Mg6CuIn [I4/mmm]
functional: r2SCAN
remark: metallic, and in good metals electrons carry most of the heat
bulk-to-shear modulus ratio: 2.67
P-wave velocity VP: 4.63 km/s
shear sound velocity: 2.31 km/s
vm: 2.59 km/s
characteristic Debye temperature Θ: 281 K
amorphous limit of the lattice thermal conductivity: 0.68 W m⁻¹ K⁻¹

LaAuBi2 [P4/nmm, no. 129]
functional: r²SCAN+rVV10
remark: metallic, and in good metals electrons carry most of the heat
bulk-to-shear modulus ratio: 2.82
P-wave velocity VP: 2.94 km/s
shear sound velocity: 1.44 km/s
vm: 1.62 km/s
characteristic Debye temperature Θ: 159 K
amorphous limit of the lattice thermal conductivity: 0.35 W m⁻¹ K⁻¹

ordered Hf0.5Ti0.5RhBi [Pm, no. 6]
functional: r2SCAN
bulk-to-shear modulus ratio: 2.73
P-wave velocity VP: 4.27 km/s
shear sound velocity: 2.12 km/s
vm: 2.38 km/s
characteristic Debye temperature Θ: 257 K
amorphous limit of the lattice thermal conductivity: 0.62 W m⁻¹ K⁻¹

Mg2PdCu [P4/mmm, no. 123]
functional: r2SCAN
remark: metallic, and in good metals electrons carry most of the heat
bulk-to-shear modulus ratio: 2.56
P-wave velocity VP: 4.79 km/s
shear sound velocity: 2.43 km/s
vm: 2.72 km/s
characteristic Debye temperature Θ: 325 K
amorphous limit of the lattice thermal conductivity: 0.86 W m⁻¹ K⁻¹

FeRuO4 [P2_1/c, no. 14]
functional: r²SCAN+U
bulk-to-shear modulus ratio: 2.19
P-wave velocity VP: 7.67 km/s
shear sound velocity: 4.09 km/s
vm: 4.57 km/s
characteristic Debye temperature Θ: 621 K
amorphous limit of the lattice thermal conductivity: 1.8 W m⁻¹ K⁻¹

danburite (CaSi2B2O8)
functional: r2SCAN
bulk-to-shear modulus ratio: 1.61
P-wave velocity VP: 8.23 km/s
shear sound velocity: 4.80 km/s
vm: 5.32 km/s
characteristic Debye temperature Θ: 724 K
amorphous limit of the lattice thermal conductivity: 2.1 W m⁻¹ K⁻¹
measured: mean speed of sound = 5.307 km/s (measured elastic constants), Debye temperature = 723 K (single crystal, from elastic constants, mean sound speed from measured single-crystal elastic constants)

manganese uranate (MnUO4) [Imma, no. 74]
functional: r²SCAN+U
bulk-to-shear modulus ratio: 1.68
P-wave velocity VP: 4.64 km/s
shear sound velocity: 2.67 km/s
vm: 2.97 km/s
characteristic Debye temperature Θ: 375 K
amorphous limit of the lattice thermal conductivity: 1.0 W m⁻¹ K⁻¹

BaSrRhP [Amm2, no. 38]
functional: r²SCAN+rVV10
bulk-to-shear modulus ratio: 2.72
P-wave velocity VP: 3.71 km/s
shear sound velocity: 1.84 km/s
vm: 2.07 km/s
characteristic Debye temperature Θ: 206 K
amorphous limit of the lattice thermal conductivity: 0.46 W m⁻¹ K⁻¹

rutile-type nickel fluoride
functional: r²SCAN+U
bulk-to-shear modulus ratio: 2.82
P-wave velocity VP: 6.17 km/s
shear sound velocity: 3.03 km/s
vm: 3.40 km/s
characteristic Debye temperature Θ: 453 K
amorphous limit of the lattice thermal conductivity: 1.4 W m⁻¹ K⁻¹
measured: longitudinal speed of sound = 6.147 km/s (rutile, 300 K, isotropic Hill average from single-crystal elastic constants, ultrasonic pulse), transverse speed of sound = 3.088 km/s (rutile, 300 K, isotropic Hill average from single-crystal elastic constants, ultrasonic pulse), Debye temperature = 461.9 K (rutile, 300 K, from elastic constants, from Hill average sound velocities at room temperature, ultrasonic pulse)

Mn2Co4GaGe [R-3m, no. 166]
functional: r2SCAN
remark: metallic, and in good metals electrons carry most of the heat
bulk-to-shear modulus ratio: 1.89
P-wave velocity VP: 6.26 km/s
shear sound velocity: 3.49 km/s
vm: 3.88 km/s
characteristic Debye temperature Θ: 513 K
amorphous limit of the lattice thermal conductivity: 1.5 W m⁻¹ K⁻¹

Ti2NbTe [P4/mmm]
functional: r2SCAN
remark: metallic, and in good metals electrons carry most of the heat
bulk-to-shear modulus ratio: 1.95
P-wave velocity VP: 5.59 km/s
shear sound velocity: 3.09 km/s
vm: 3.44 km/s
characteristic Debye temperature Θ: 389 K
amorphous limit of the lattice thermal conductivity: 0.94 W m⁻¹ K⁻¹

NaTiP2O7 [P21/c]
functional: r²SCAN+U
bulk-to-shear modulus ratio: 1.85
P-wave velocity VP: 6.21 km/s
shear sound velocity: 3.48 km/s
vm: 3.87 km/s
characteristic Debye temperature Θ: 498 K
amorphous limit of the lattice thermal conductivity: 1.4 W m⁻¹ K⁻¹